Simulation summary

Formula & Space group & System & Method & Result & experiment \\
\hline
CaCu₃Ir₄O₁₂ & Im-3 & Au substituting for Cu (AuCu), 1 in 6 & HSE06 & DOS within ~0.4 eV of E_F 0.302 states/eV per atom & - \\
Sr2NiZn2P3 & P63/mmc & Zr substituting for Sr, 1 in 12 & PBEsol & DOS within ~0.4 eV of E_F 0.266 states/eV per atom & - \\
PdBiS & P2₁3 & neutral antisite Pd on the S sublattice (PdS), 24-atom cell & PBEsol & DOS within ~0.4 eV of E_F 0.416 states/eV per atom & - \\
SrAl12 & C2/m & Zn substituting for Al (site 3 of 3), 1 in 24 & r2SCAN & DOS within ~0.4 eV of E_F 0.387 states/eV per atom & - \\
ε-Fe₅Al₈ & - & Hg substituting for Al (HgAl) (11-fold site), 1 in 16 & r2SCAN & DOS within ~0.4 eV of E_F 0.405 states/eV per atom; spin polarization around the Fermi energy -44.79 %; total spin moment per cell 17.42 Bohr magnetons; largest local magnetic moment (spin contribution) 2.348 Bohr magnetons & - \\
Co₂FeAl & Fm-3m & - & MS-B86bl & DOS within ~0.4 eV of E_F 0.269 states/eV per atom; spin polarization around the Fermi energy 53.69 %; largest local magnetic moment (spin contribution) 2.799 Bohr magnetons & CoFe0.5Al0.5 (Pm-3m): ordered moment = 2.68 μB (film, 10 nm, for Fe, 300 K, XMCD sum rules) \\
Ca₂Pt₃CuAs₄ & P-4m2 & neutral As-site vacancy (VAs) (site 1 of 3), 30-atom cell & HSE06 & DOS within ~0.4 eV of E_F 0.323 states/eV per atom & - \\
LaIrSn & P31m & As substituting for Sn, 1 in 9 & PBEsol & DOS within ~0.4 eV of E_F 0.538 states/eV per atom & - \\